Simulation summary

Calculations on InCrVF6 in P312 with HSE yield a theoretical band gap of 2.37 eV.
Calculations on V$_3$Se$_4$ in P6$_3$/m with HSE yield a theoretical band gap of 1.04 eV.
Calculations on RbKTcBr6 in P-31c with HSE yield a theoretical band gap of 2.86 eV.
Calculations on Sc2ZrAlO in P4/mmm with r²SCAN yield a theoretical band gap of 0.00 eV.
With HSE, we obtain for SrCuCmSe3 in Cmcm a theoretical band gap of 1.94 eV.
Calculations on C$_{14}$H$_{18}$N$_{12}$O$_8$Zn in P$\bar{1}$ with HSE yield a theoretical band gap of 4.08 eV.
Calculations on CuZr$_4$C$_2$S in P$\bar{6}$m2 with r²SCAN yield a theoretical band gap of 0.00 eV.
With HSE, we obtain for TaTe$_2$ in P$\bar{6}$m2 a theoretical band gap of 0.00 eV. Experimentally, TaTe2 (C2/m) has a band gap of 0 eV (metallic, no gap).
With HSE, we obtain for Co$_3$K$_4$F$_{12}$ in C2/m a theoretical band gap of 2.53 eV.
Calculations on lomonosovite (Na$_5$Ti$_2$Si$_2$O$_{13}$P) with HSE yield a theoretical band gap of 4.39 eV.
Calculations on Al$_5$Mg in P$\bar{6}$m2 with r²SCAN yield a theoretical band gap of 0.00 eV.
With HSE, we obtain for C$_9$H$_{18}$S$_2$Te in P2$_1$ a theoretical band gap of 4.14 eV.
With r²SCAN, we obtain for CaZn3Sn4O12 in Im-3 a theoretical band gap of 2.02 eV.
With HSE, we obtain for FeMgCa$_2$O$_6$ in C2/m a theoretical band gap of 0.00 eV.
With r²SCAN, we obtain for Cu$_6$GeMoS$_8$ in P6$_3$mc a theoretical band gap of 1.06 eV.
With r²SCAN, we obtain for Ag2ZrSe2S in C2/m a theoretical band gap of 0.97 eV.